Calculated properties

Task: estimate the r2SCAN+D3(BJ)-ATM result for monoclinic BaSr3Zn2 in No. 12.
Answer: N(E) within ~0.4 eV of EF 1.131 states/eV per atom

Measurements on undoped LuVO4 (I41/amd) find a band gap of 3.8 eV (single crystal).
Task: estimate the HSE06 result for a sodium-on-vanadium substitution (Na_V) in zircon LuVO4 (substitution level 1/6).
Answer: calculated maximum gap around the Fermi energy 2.158 eV, calculated HOMO-LUMO gap 2.158 eV, total spin magnetic moment of the cell 4 μB and largest local spin magnetic moment μ_spin 0.811 μB

Q: What does PBEsol give for a (101)-oriented surface of tetragonal Ba2Cu3BiO6 in No. 123 (3.7 Å thick)?
A: The N(E) within ~0.2 eV of EF is 1.243 states/eV per atom.

Task: estimate the r2SCAN result for trigonal NaSrCuF6 in No. 149.
Answer: calculated maximum gap around the Fermi energy 4.762 eV and calculated HOMO-LUMO gap 2.181 eV

Q: What does optB88-vdW give for the (010) surface of Ta2WMo2 in Fmm2 (9.1 Å film) (remark: doubtful: it includes the strain energy of another functional's geometry)?
A: The surface formation energy is 2.8 J m⁻².

Q: What does HSE06+D3 give for In3Ga3SSe5 in Cm?
A: The mean interlayer spacing ⟨d⟩ is 8.424 Å.

Q: What does PET-OMat-S (machine-learned potential) give for a neutral vacant zinc site (Va_Zn) in tetragonal MgLaZnIn2 in No. 119 (25-atom supercell, referenced to the pure elements)?
A: The ΔEf is 1.0 eV.

Q: What does PBEsol give for a neutral Sn-on-Bi antisite in Sr3PdSn3Bi2 in P31m (27-atom cell, from the pure elements)?
A: The ΔEf is 0.2 eV.

Task: estimate the r2SCAN+SOC result for a (010)-oriented surface of monoclinic Ba5SnS6 in No. 12 (13.3 Å thick).
Answer: ionisation energy 3.1 eV

As measured, Ba2CaWO6 (I4/m) has a volume of 14.76 Å³/atom (diffraction).
Q: What does PET-OMat-S (machine-learned potential) give for monoclinic Ba2CaWO6 in No. 12?
A: The volume per atom is 15 A^3/atom.

Q: What does r2SCAN give for a (110)-oriented surface of tetragonal FeSi2 in No. 123 (7.6 Å thick)?
A: The surface formation energy is 1.9 J m⁻².

Q: What does PET-OMAD-S (machine-learned potential) give for hexagonal SrPt3Si2 in No. 191?
A: The formation energy is -0.9 eV/atom.